Formula & Space group & System & Method & Result & experiment \\
\hline
HfTiRu$_2$O$_8$ & P2/m & ε_[100] = +2.4%, uniaxial & r²SCAN & strain energy per atom 2.416 meV atom⁻¹; uniaxial stress (tension positive) 3.146 GPa & - \\
CdZnSSe & Pmm2 & +1.6% uniaxial strain along [001], other dimensions held & PET-MAD-S 1.6 (machine-learned potential) & min. optical phonon freq. at Γ (imag. as negative) 63.35 cm⁻¹ & - \\
CsSnClIBr & P4/mmm & - & GGA-PBE & reciprocal of the direction-averaged inverse hole effective mass 0.058 m_e & - \\
WReS$_3$Se & P3m1 & - & PBE+D3(BJ) & E$_f$ -0.57 eV per atom & - \\
wurtzite ZnTe & - & - & PBE0@PBE & calculated energy gap 2.92 eV & ZnTe (P63mc): band gap 2.3 eV (nanostructure, micro-photoluminescence of single nanowires at room temperature) \\
alpha-quartz-type GaAsO$_4$ & - & - & PBE0@PBE & calculated E$_g$^dir 5.683 eV & - \\
PbSrTi$_2$O$_6$ & P4/mmm & under 10 GPa & revTPSS & calculated E$_g$^dir 1.574 eV & - \\
SnSi3 & P3m1 & - & PET-OMAD-S (machine-learned potential) & min. optical phonon freq. at Γ (imag. as negative) 62.46 cm⁻¹ & - \\